With DFT-PBEsol, we obtain for tetragonal CsAgCl₂ a degree of compensation of positive thermal expansion by NTE modes at room temperature, calculated with PBEsol of 0.0 % and an adiabatic compression heating coefficient at room temperature calculated with PBEsol of 27.8 K/GPa.
With DFT-r2SCAN, we obtain for pyrochlore praseodymium stannate a volume per atom of 14 Å^3/atom.
Calculations on CsY(TeO3)2 in P-3 with r2SCAN+rVV10 yield a magnetic moment of 0.0 μB per atom.
With r2SCAN+rVV10, we obtain for bismuth tellurium bromide (BiTeBr) in P3m1, No. 156 an average electron effective mass of 0.23 m_0. When BiTeBr (P3m1) is measured, the electron mass is 0.16 m_e (in the basal plane, Shubnikov-de Haas oscillations).
With a learned potential, harmonic, on a structure that the potential relaxed and DFT didn't, we obtain for NaNbN₂ (sodium niobium nitride) in R3̄m, No. 166 a frequency of the softest zone-centre optic mode with a machine-learning interatomic potential (negative when imaginary) of -137 cm^-1, a ML-potential frequency of the top Gamma-point phonon excluding the LO shift of 658 cm^-1, a phonon ω_min over cell-doubling q (ML potential, < 0 if imaginary) of -155 cm^-1, a frequency of the most unstable phonon mode with a machine-learned interatomic potential (negative, or 0 if all modes are stable) of -155 cm^-1 and a highest phonon frequency from a machine-learned interatomic potential of 730 cm^-1.
Calculations on NbOsSb in F-43m with DFT-r2SCAN yield a volume per atom of 20 Å^3/atom.
Calculations on CrB-type LaGa with r2SCAN+rVV10 (remark: the magnetic order is undecided) yield a maximum magnetic moment on an individual atom of 0.04 μ_B, a magnetisation μ0M of 0.02 T, a magnitude of the spin polarisation P at the Fermi energy of 47 % and an E(lowest non-FM order) − E(FM) of 1 meV per magnetic atom.
Calculations on Ba2BiNbO6 in Fm-3m with DFT-r2SCAN yield a volume per atom of 16 Å^3/atom.
Calculations on LaAlSi in I41md with DFT-PBEsol yield a calculated energy gap of 0.0 eV.
With r2SCAN+rVV10, we obtain for zinc(II) chloride (ZnCl₂) in P3₁21, No. 152 a highest piezoelectric coupling k² for thickness-longitudinal vibration of 1.3 %, a largest d33 over all crystal orientations of 14.6 pC/N, a maximum longitudinal piezoelectric stress coefficient of 0.12 C/m2, a maximum piezoelectric voltage constant g33 of 265.8 mV m/N, a hydrostatic charge constant (dh) of 0.0 pC/N and a maximum shear piezoelectric coefficient of 32.8 pC/N.
Calculations on Ti6CuAl in Pm-3 with DFT-r2SCAN yield a formation energy of -0.1 eV/atom.
With DFT-PBEsol, we obtain for the Pd-Cd compound Pd₃Cd in I4/mmm, No. 139 an Allen–Dynes logarithmic average frequency of 11.2 meV and a product λ⟨ω²⟩ of EPC constant and mean square phonon frequency of 71 meV².
With r2SCAN+rVV10, we obtain for CsLaCdTe₃ (cesium lanthanum cadmium telluride) in Cmcm, No. 63 a magnetic moment of 0.0 μB per atom.
With r2SCAN, from the optical spectrum, we obtain for CaAlB₄ (calcium aluminum boride) in Cmmm, No. 65 a conduction-electron plasma energy of 4.62 eV.
Calculations on AlTeBr in Pca2₁, No. 29 (orbitals: Al Br Te) with r2SCAN+rVV10 yield a calculated monolayer Eg,dir − Eg of 0.07 eV, an ionisation energy of a free-standing layer of 7.01 eV, a work function difference ΔΦ between the two faces of a free-standing layer of 0.00 eV, a calculated band gap increase from bulk to freestanding monolayer of 0.30 eV and an areal magnetization of an isolated monolayer of 0 μB per nm².
Calculations on the Zr-Pd-Al compound Zr₆PdAl in Pm3̄, No. 200 with r2SCAN+rVV10 yield a magnetic moment of 0.0 μB per atom.
Calculations on Mo₃Te₂O₁₅ in Cc, No. 9 with DFT-r2SCAN yield a volume per atom of 12 Å^3/atom.
Calculations on LuHS in P4/nmm, No. 129 with r2SCAN+D4 yield a DOS effective mass of electrons mde of 0.40 m_0, a minimum CB to CB+1 separation ΔE_min around the CBM of 2.56 eV, a smallest principal value of the conduction-band effective mass tensor of 0.28 m_0, a largest principal value of the conduction-band effective mass tensor of 0.86 m_0, an energy of the next band above the CBM at the same k-point, relative to the CBM of 2.76 eV and a hole density-of-states effective mass of 1.48 m_0.
With r2SCAN+rVV10, for the best-conducting or the mean polarisation, we obtain for Sc₂SCl₂ in P3̄m1, No. 164 a ħω_p of the lowest plasmon (most conductive polarisation or polarisation average) of 2.88 eV.
Calculations on BaHSBr in P6₃mc, No. 186 with r2SCAN+rVV10 yield a volume per atom of 29 Å^3/atom.
Calculations on K₂NiH₅ (potassium nickel hydride) in P4/mmm, No. 123 with r2SCAN+rVV10 yield a volume per atom of 14 Å^3/atom.
Calculations on Cs₂Nb₃Sn₅I (cesium niobium tin iodide) in R3̄m, No. 166 with DFT-r2SCAN yield a calculated energy gap of 0.0 eV.
Calculations on CaHfBr₆ (calcium hafnium bromide) in P3̄1m, No. 162 with DFT-r2SCAN yield a high-frequency dielectric constant used as input to AMSET of 3.2, a hole deformation potential Ξh of 1.1 eV and a relative contribution of polar optical phonons to hole scattering in the pure crystal at room temperature of 92 %.
With Boltzmann equation in PET-MAD, on a structure that the potential relaxed and DFT didn't, we obtain for LiGaF₃ (lithium gallium fluoride) in P1̄, No. 2 (temperature: 300) an average κL at room temperature (MLIP, BTE) of 1.91 W/(m·K), a largest principal value of the lattice thermal conductivity tensor at room temperature (machine learning interatomic potential, phonon BTE) of 2.10 W/(m·K), a phonon thermal conductivity κph in the direction where it is lowest, from the Boltzmann equation with an ML potential at room temperature of 1.62 W/(m·K), an anisotropy factor κ_lat(max)/κ_lat(min) at room temperature from the BTE with MLIP force constants of 1.30, a directionally averaged lattice thermal conductivity κL of the isotopically pure crystal at room temperature from the phonon BTE with an ML potential of 1.91 W/(m·K) and a MLIP-BTE average phonon linewidth normalized by frequency at room temperature of 7.4 %.
Calculations on RbSb₂ (rubidium antimonide) in C2/m, No. 12 with r2SCAN+rVV10 yield a magnetic moment of 0.0 μB per atom.
With r2SCAN, from the optical spectrum, we obtain for the Pd-In-Sn compound PdInSn in Pnma, No. 62 a conduction-electron plasma energy of 6.29 eV.
Calculations on PdPb2 in Fm-3m (wavelength: 633, thickness: 10) with PBEsol, from the optical spectrum yield a conduction-electron plasma energy of 7.18 eV.
With DFT-r2SCAN, we obtain for ThRhP (thorium rhodium phosphide) in P6̄m2, No. 187 a calculated energy gap of 0.0 eV.
Calculations on NaLi4LuSi2O8 in Pbcm with DFT-r2SCAN yield a formation energy of -2.8 eV/atom.
With r2SCAN+D4, we obtain for BiSbI₄Cl₂ in Cm, No. 8 a formation energy of -0.6 eV/atom.
Calculations on CsClF in I4/mmm with DFT-HSE06 yield a high-frequency relative permittivity of 2.41, a lowest optical phonon frequency at Γ of 37 cm^-1, an ω_max(Γ) with LO–TO splitting of 468 cm^-1, a static birefringence Δn(0) of 2.00 and a lowest polar transverse optical phonon frequency ωTO of 69 cm^-1.
With DFT-r2SCAN, we obtain for La₂CI in P6₃/mmc, No. 194 a degree of current spin polarization (negative when minority-spin dominated) of 0.0 %, a lowest intraband plasma frequency over all polarization directions of 0.55 eV, a largest plasma energy ħω_p along any direction of 3.40 eV, a ρλ of 25.4 10⁻¹⁶ Ω m², a ρλ figure of merit along the optimum axis of 17.1 10⁻¹⁶ Ω m² and a ρλ figure of merit along the least favorable axis of 705.4 10⁻¹⁶ Ω m².